Simulation summary

Crystal; Space group; System; Method; Result; expt.
lead scandium niobium oxide (Pb2ScNbO6); P4/mmm; constrained to the Pb2AlNbO6 lattice; r²SCAN; calculated electronic band gap 1.45 eV; unstrained Pb2ScNbO6 (alloy, Pm-3m): band gap = 3.2 eV (optical absorption edge)
intermetallic Co2Ni3Ru3; Immm; -; PBEsol; V/N 11.5 Å³/atom; -
intermetallic TaTiW2; Fm-3m; -; rSCAN; "average DOS within approximately ±0.2 eV of the Fermi level 1.144 states/eV per atom; mean Fermi velocity ⟨v_F⟩ 5.470 10⁵ m/s"; -
indium gallium arsenide (InGa6As7); R3m; -; PET-OMAD-S (machine-learned potential); "Voigt–Reuss–Hill shear modulus 34.12 GPa; VRH Young's modulus 86.19 GPa; stiffness matrix element C11 112.2 GPa; stiffness matrix element C12 37.11 GPa; stiffness matrix element C13 30.62 GPa; stiffness matrix element C33 125.1 GPa"; -